DFT results

Formula; Symmetry; Case; Theory; Computed band gap [eV]; experimental value
galena (lead sulfide); -; (110) surface plane, d_slab = 10.6 Å; SCAN; 0.21; bulk PbS (cubic, Fm-3m): band gap = 0.41 eV (298 K)
AgInCuSn; Pmn2_1, no. 31; (100) surface plane, d_slab = 4.1 Å; DFT-LDA; 0.00; -
alpha-germanium monosulfide; -; nanosheet, thickness 1 layer; rev-vdW-DF2; 1.59; GeS (Pnma): band gap = 1.6 eV (nanostructure, 60 layers, absorption edge)
CsKH2F4; I422, no. 97; -; HSE06@PBE; 8.62; -
ordered Mg0.6Zn0.4O; C2/m, no. 12; (100) surface plane, d_slab = 17.5 Å; PBE+D3; 0.28; -
InNbO4; P2/c; (001) surface, 10.4 Å film; GGA-PBE; 2.54; -
TaNiSi2; Pmn2_1, no. 31; (100) surface plane, d_slab = 4.1 Å; r²SCAN; 0.00; -
face-centered cubic silver; -; (111) surface plane, d_slab = 7.2 Å; SCC-DFTB (tight binding); 0.00; bulk Ag (Fm-3m): band gap = 0 eV (a metal, no gap)
HfGeO4; Cmmm; (100) surface, 13.1 Å film; optB86b-vdW; 1.04; -
B1 magnesium oxide; -; (001) surface plane, d_slab = 8.4 Å; r²SCAN; 4.25; bulk MgO (rock-salt, Fm-3m): band gap = 7.8 eV (approximate)
ZrTiO4; Pc; (010) surface, 14.9 Å film; GGA-PBEsol; 3.00; bulk ZrTiO4 (alloy, Pbcn): band gap = 3.65 eV (diffuse reflectance at room temperature)
AlNO4; I-4, no. 82; -; PBE0@PBE; 8.56; -
tungsten digermanide (WGe2); I4/mmm, no. 139; (001) surface plane, d_slab = 8.2 Å; WC; 0.00; -
Mg3ZnS4; Cm; -; GGA-PBE; 2.81; -
BN; Fmm2; -; HSE06@PBE; 4.61; BN (hexagonal, P63/mmc): band gap = 5.8 eV (direct)
cassiterite (tin dioxide); -; (100) surface plane, d_slab = 9.7 Å; GGA-PBE; 1.44; bulk SnO2 (rutile, P42/mnm): band gap = 3.7 eV
MgAl2; P-3m1, no. 164; (11-20) surface plane, d_slab = 7.4 Å; PBE+D3(BJ); 0.00; -
ZnSiCS; R3m, no. 160; -; DFT-LDA; 0.83; -
low quartz (silica); -; -; GLLB-SC; 9.82; band gap = 8.9 eV (α-quartz)
alpha-germanium selenide; Pnma, no. 62; -; PBE0@PBE; 1.71; band gap = 1.08 eV (indirect)
rock-salt BaO; Fm-3m; (001) surface, 8.4 Å film; HSE; 2.94; bulk BaO (Fm-3m): band gap = 4.2 eV (single crystal)
ordered NbW0.5Mo0.5; Cmm2, no. 35; (010) surface plane, d_slab = 4.6 Å; GGA-PBEsol; 0.00; -
FeCo3; P4/mmm; (110) surface, 7.1 Å film; GGA-PBE; 0.00; -
ordered SrSe0.5S0.5; P4/mmm, no. 123; -; HSE06@PBE; 3.24; -
zirconium monosilicide (ZrSi); -; (010) slab, with a thickness of about 8 Å; WC; 0.00; -
GeTi2O6; C2, no. 5; (001) surface plane, d_slab = 11.9 Å; GGA-PBEsol; 3.44; -
ordered Hf0.5Zr0.5S2; P2/m, no. 10; nanosheet, thickness 1 layer; PBE+D3(BJ); 1.09; -
In3Al2P3As2; R3m, no. 160; -; PBEsol+D3(BJ); 0.66; -
ordered MoSe0.5S1.5; -; nanosheet; HSE06@PBE; 2.24; -
Ge5C; P3m1, no. 156; (11-20) surface plane, d_slab = 3.8 Å; r²SCAN; 0.53; -
GeSiN2O; P2_1, no. 4; (100) surface plane, d_slab = 19.2 Å; HSEsol; 4.53; -
Al3BN4; -; nanosheet; HSE; 4.09; -